Simulation summary

| Formula | Symmetry | Case | Functional | Remark | B_0 [GPa] | experiment |
|---|---|---|---|---|---|---|
| Mg5Zn3Se8 | R3m, No. 160 | - | MACE-MPA-0+D3(BJ) (machine-learned potential) | - | 74 | - |
| Ir3Pb2Se2 | R-3m | - | MACE-MPA-0 (machine-learned potential) | doubtful: it relaxed to a cell whose proportions differ from the given one's by over 8% | 73 | - |
| cadmium pyrotantalate | Fd-3m, No. 227 | - | GGA-PBEsol | - | 167 | - |
| Ag2Sc2TeSe3 | Fmm2, No. 42 | with the lattice vectors of Ag2In2TeSe3 | GGA-PBEsol | - | 47 | - |
| Hf2ZrNbN4 | P2/m, No. 10 | - | SevenNet-0 (machine-learned potential) | - | 283 | - |
| CdHgTe2 | Cm | - | MACE-MPA-0+D3(BJ) (machine-learned potential) | - | 39 | - |
| cubic perovskite rubidium niobate | - | with the lattice vectors of KNbO3 | MACE-MPA-0 (machine-learned potential) | - | 187 | - |
| Cd2SnSiO6 | R3 | - | MACE-MPA-0+D3(BJ) (machine-learned potential) | - | 147 | - |
| ScNbFe4 | P-6m2, No. 187 | - | PET-OMat-S (machine-learned potential) | - | 117 | - |
| strontium | Im-3m, No. 229 | - | GGA-PBEsol | - | 12 | Sr (Fm-3m): bulk modulus = 11.7 GPa |
| Hg4S3Se | P3m1, No. 156 | - | PET-MAD-S 1.6 (machine-learned potential) | - | 52 | - |
| Ta8CN7 | Pm, No. 6 | - | PET-MAD-S 1.6 (machine-learned potential) | - | 229 | - |
| Ta2AuCu | Pmmm, No. 47 | - | MACE-MPA-0 (machine-learned potential) | - | 191 | - |
| TiNbCAl | R3m | - | PET-MAD-S 1.6 (machine-learned potential) | - | 153 | TiNbCAl (alloy, P63/mmc): bulk modulus = 183 GPa (synchrotron XRD in diamond anvil cell) |
| Cd3ZnS4 | P-43m | - | Stillinger-Weber (force field) | - | 65 | - |
| Sr2AlBiO6 | P4/mmm, No. 123 | - | MACE-MPA-0 (machine-learned potential) | - | 127 | - |
| LaY2LuO6 | P3m1, No. 156 | - | SevenNet-0+D3(BJ) (machine-learned potential) | - | 141 | - |
| K4HI3 | P4/mmm, No. 123 | with the lattice vectors of K4HBr3 | SevenNet-0 (machine-learned potential) | - | 25 | - |
| Bi3Te2Se | P-3m1 | - | PET-OMat-S+D3(BJ) (machine-learned potential) | - | 42 | - |
| ZnLa2O4 | I4/mmm, No. 139 | - | MACE-MPA-0+D3(BJ) (machine-learned potential) | - | 145 | - |
| MoP | P-6m2 | - | GGA-PBE | - | 215 | bulk modulus = 213 GPa (WC-type hexagonal, powder, 300 K, high-pressure synchrotron XRD) |
| PbSi | F-43m | - | MS2 | - | 48 | - |
| Au2Pb | Fd-3m | - | GGA-PBEsol | doubtful: differences from other cells or methods may come from unequal k-meshes, smearings or other settings | 106 | - |
| Mg3Al | Pm-3m | - | PET-OMat-S (machine-learned potential) | - | 35 | - |